DFT results

compound & space group & theory & result & experimental value \\
\hline
monoclinic GdNbO$_{4}$ & P2/c & DFT-HSE06 & theoretical band gap 4.96 eV & GdNbO4 (monoclinic fergusonite, C2/c): band gap 4.93 eV (powder, UV-vis diffuse reflectance) \\
tetragonal Y$_{3}$MnPd$_{12}$ & P4/mmm & DFT-r2SCAN & mean Bader charge (Y) 1.74 e; mean Bader charge (Mn) 0.96 e; mean Bader charge (Pd) -0.51 e & - \\
monoclinic C$_{3}$H$_{6}$BrLiN$_{2}$ & P2$_{1}$/c & r²SCAN+rVV10 shifted to the HSE06 gap & refractive index at long wavelengths 1.61; electronic permittivity 2.58; refractive index at 589 nm 1.63; birefringence at long wavelengths 0.149; birefringence at 589 nm 0.159; Abbe number 45 & - \\
triclinic SrMo$_{3}$(BO$_{3}$)$_{4}$ & P1 & r²SCAN+U & shear modulus 52.7 GPa; Young's modulus 143 GPa; Poisson ratio 0.35; density 4.53 g/cm³; hydrostatic bulk modulus 149 GPa; universal anisotropy index 2.7 & - \\
monoclinic CaY$_{2}$HfAs$_{4}$ & P2/m & DFT-r2SCAN & field gradient Vzz (Ca) 0.30 ×10²¹ V/m²; field gradient's asymmetry (Ca) 0.40; quadrupole coupling size (Ca) 0.292 MHz; highest NQR line (Ca) 0.061 MHz; field gradient Vzz (Hf) -8.14 ×10²¹ V/m²; field gradient's asymmetry (Hf) 0.22 & - \\
tetragonal ZnMnO$_{2}$ & I$\bar{4}$2d & r²SCAN+U & electrons per atom (filled shells, Zn 3d) 9.9; band centre from the valence band top (filled shells, Zn 3d) -5.00 eV; electrons per atom (filled shells, Mn 3d) 5.2; band centre from the valence band top (filled shells, Mn 3d) -2.03 eV; electrons per atom (filled shells, O 2p) 5.3; band centre from the valence band top (filled shells, O 2p) -3.37 eV & - \\
triclinic Rb$_{4}$In$_{2}$S$_{5}$ & P$\bar{1}$ & r²SCAN+rVV10 shifted to the HSE06 gap & refractive index at 589 nm (at 16° from a) 2.02; refractive index at 589 nm (nearly perpendicular to the ac plane) 2.04; refractive index at 589 nm (at 36° from c) 2.12 & - \\
triclinic C$_{36}$H$_{42}$O$_{2}$ & P$\bar{1}$ & r²SCAN+rVV10 & nearest neighbours (C–H) 1.08 Å; nearest neighbours (C–C) 1.38 Å; nearest neighbours (C–O) 1.38 Å & - \\
tetragonal LaCoAl$_{4}$Si$_{2}$ & P4/mmm & DFT-r2SCAN & mean interband ε2 from 800 to 2500 nm 28 & - \\
MgMnO2 & R-3m & r²SCAN+U & distance to the next valence band of its spin 0.00 eV & - \\
hexagonal HfZn$_{2}$ & P6$_{3}$/mmc & DFT-r2SCAN & mean Bader charge (Hf) 1.44 e; mean Bader charge (Zn) -0.72 e & - \\
NbOIBrCl & C2 & r²SCAN+rVV10 & energy above hull 3 meV/atom; cohesive energy 4.36 eV/atom; density 4.28 g/cm³; formation energy with spin-orbit coupling -1.581 eV/atom & - \\
tetragonal SrAgMgF$_{6}$ & P4$_{2}$nm & DFT-r2SCAN & field gradient Vzz (Ag) 27.1 ×10²¹ V/m²; field gradient's asymmetry (Ag) 0.13; field gradient Vzz (Sr) -6.61 ×10²¹ V/m²; field gradient's asymmetry (Sr) 0.96; quadrupole coupling size (Sr) 48.7 MHz; highest NQR line (Sr) 7.48 MHz & - \\
rhombohedral P$_{2}$TeSe$_{6}$ & R3 & r²SCAN+rVV10 & hole mass (in the ab plane) 1.5 m_e; hole mass (along c) 2.2 m_e & - \\
tetragonal LaFeBC & P4/nmm & DFT-HSE06 & theoretical band gap 0.00 eV & - \\
monoclinic KIn$_{2}$CrCl$_{6}$ & P2$_{1}$/c & r²SCAN+U+rVV10 & effective density of valence states at 300 K 1.7e+20 per cm³; distance to the next valence band of its spin 0.00 eV; distance to the valence top of the other spin 0.07 eV & - \\
tetragonal TaRh$_{5}$Al$_{4}$ & P4/mmm & DFT-r2SCAN & reflectance (450 nm) 46 %; reflectance (550 nm) 50 %; reflectance (633 nm) 56 %; reflectance (650 nm) 58 % & - \\
cubic Cr$_{3}$P & Pm$\bar{3}$n & DFT-r2SCAN & colour CIELAB (L*) 83; colour CIELAB (a*) -1; colour CIELAB (b*) -2; colour CIELAB (C*) 2 & - \\
orthorhombic CoRh$_{2}$TeO$_{8}$ & Cmmm & r²SCAN+U & volume 10.7 Å³ per atom & - \\
tetragonal AgIn$_{2}$Ga & P4/mmm & DFT-r2SCAN & shear modulus 13.4 GPa; Young's modulus 37.4 GPa; Poisson ratio 0.39; density 7.98 g/cm³; hydrostatic bulk modulus 57.8 GPa; universal anisotropy index 0.53 & - \\
orthorhombic PuBrF$_{2}$ & Cmcm & DFT-r2SCAN & sizes of spin moments (with spin-orbit coupling, Pu) 4.35 μB; net spin moment (with spin-orbit coupling) 4.85 μB per formula unit & - \\
tetragonal TlBaUSe$_{4}$ & I4mm & r²SCAN+rVV10 & mean electron effective mass 3.40 electron masses & - \\
rhombohedral LuH$_{2}$Br & R$\bar{3}$m & r²SCAN+rVV10 shifted to the HSE06 gap & refractive index at 589 nm (across c) 2.52; refractive index at 589 nm (along c) 2.27 & - \\
tetragonal Sr$_{2}$MgRh$_{4}$Ga$_{3}$ & P$\bar{4}$m2 & DFT-r2SCAN & bulk modulus 97 GPa & - \\
C10H8CdClN3O2 & P-1, no. 2 & r²SCAN+rVV10 & gap slope with pressure -122 meV/GPa; theoretical gap slope with log volume 1.27 eV; theoretical least direct gap slope with log volume 1.07 eV; hydrostatic bulk modulus 10.4 GPa & - \\
hexagonal Mg$_{4}$RhPdGe$_{2}$ & P$\bar{6}$m2 & DFT-r2SCAN & mean Bader charge (Mg) 1.53 e; mean Bader charge (Rh) -2.61 e; mean Bader charge (Pd) -2.17 e; mean Bader charge (Ge) -0.67 e & - \\
Ni3RuGe2 & Pmc21 & DFT-r2SCAN & electrons per atom (filled shells, Ge 4p) 3.0; band centre from the Fermi level (filled shells, Ge 4p) -4.46 eV & - \\
tetragonal Ca$_{2}$Pt$_{4}$CuAl$_{3}$ & P$\bar{4}$m2 & DFT-r2SCAN & width of hyperbolic range 0.00 eV; mean interband ε2 from 800 to 2500 nm 50 & - \\
orthorhombic AgSn$_{5}$ & Cmmm & DFT-r2SCAN & states at the Fermi level 0.50 per eV per atom & - \\
cubic Ti$_{2}$RhIr & Fm$\bar{3}$m & DFT-r2SCAN & absorption of a small sphere in water (400 to 700 nm) 9.2 μm²/μm³; absorption of a small sphere in water (700 to 1350 nm) 8.3 μm²/μm³ & - \\
trigonal Ag$_{2}$FeF$_{8}$ & P$\bar{3}$m1 & DFT-HSE06 & theoretical band gap 0.00 eV & - \\
monoclinic GeVF$_{5}$ & C2/c & r²SCAN+U shifted to the HSE06 gap & onset of direct absorption at 1 per μm 3.55 eV; theoretical onset above band gap 0.47 eV; onset of direct absorption at 10 per μm 6.48 eV; direct absorption at 589 nm 0.00 per μm; efficiency of an ideal solar cell 0.5 μm thick by direct absorption 1.5 % & - \\